compound & space group & case & functional & volume [Å³ per atom] & measured \\
\hline
trigonal Hg₂SeTe & P3m1, #156 & - & GGA-PBE & 33.9 & - \\
tetragonal Cs₂ZrBrI₅ & I4mm, #107 & - & PET-OMAD-S (machine-learned potential) & 41.4 & - \\
hexagonal Nb₂MoN₃ & P-6m2, #187 & at 4 gigapascals & DFT-LDA & 10.1 & - \\
trigonal PbZnSSe & P3m1, #156 & at 2 gigapascals & SevenNet-l3i5 (machine-learned potential) & 27.7 & - \\
cubic CP₂ & Pa-3, #205 & - & PBE+D3(BJ) & 11.6 & - \\
TaW7 & P2/m & - & GFN1-xTB (tight binding) & 16.7 & - \\
tetragonal GaAlAs₂ & P-4m2, #115 & - & GGA-PBEsol & 22.8 & - \\
Pb2SSe & R-3m & - & GGA-PBE & 28.9 & - \\
BaCaZr2O6 & Amm2 & - & GGA-PBEsol & 14.3 & - \\
GeSiO4 & P21/c & +0.5% uniaxial strain along [010] & PET-OMAD-S (machine-learned potential) & 8.6 & - \\
trigonal BaMg₂P₂ & P-3m1, #164 & +0.75% isotropic strain within the (0001) plane & GGA-PBEsol & 24.7 & - \\
tetragonal BST 50/50 (BaSrTi₂O₆) & P4/mmm, #123 & ε_[001] = -0.5%, uniaxial & r²SCAN+D3(BJ) & 12.2 & - \\
hexagonal Mn₂PbP₂ & P6₃/mmc, #194 & - & rev-vdW-DF2 & 16.4 & - \\
In6P5As & C222 & -1.6% biaxial strain in the (001) plane & DFT-LDA & 25.0 & - \\
Rh & Fm-3m & - & GFN1-xTB (tight binding) & 14.2 & volume 13.75 Å³/atom (diffraction) \\
tetragonal Sr₂HfSnO₆ & P4/mmm, #123 & - & GGA-PBEsol & 13.6 & - \\
HfSnSe4 & P-3m1 & - & DFT-LDA & 24.1 & - \\
Zr2N & P42/mnm & -4.5% biaxial strain in the (001) plane & GGA-PBEsol & 14.8 & - \\
rhombohedral RbNaF₂ & R-3m, #166 & - & PBE+D4 & 17.9 & - \\
tetragonal Hf₄CN₂ & I-4m2, #119 & ε_[110] = -1.5%, uniaxial & r²SCAN & 13.5 & - \\
rhombohedral La₂ScAlO₆ & R-3, #148 & +0.8% isotropic strain within the (0001) plane & SCAN & 12.2 & - \\
orthorhombic HfZr₃Ti₂N₆ & Amm2, #38 & -3% isotropic strain within the (001) plane & GGA-PBE & 10.9 & - \\
tetragonal Sn₂GeSi & P-4m2, #115 & ε_[110] = +0.5%, uniaxial & LAK & 29.5 & - \\
ScCoSn & Pnma & - & GGA-PBE & 18.3 & - \\